How well do first-principles methods describe CaCo3Ti4O12 (Im-3)?

### Lattice constant a
| source | value | notes |
|---|---|---|
| PBE+U | 7.498 Å | calculated |
| lab | 7.44 Å | synchrotron X-ray powder diffraction |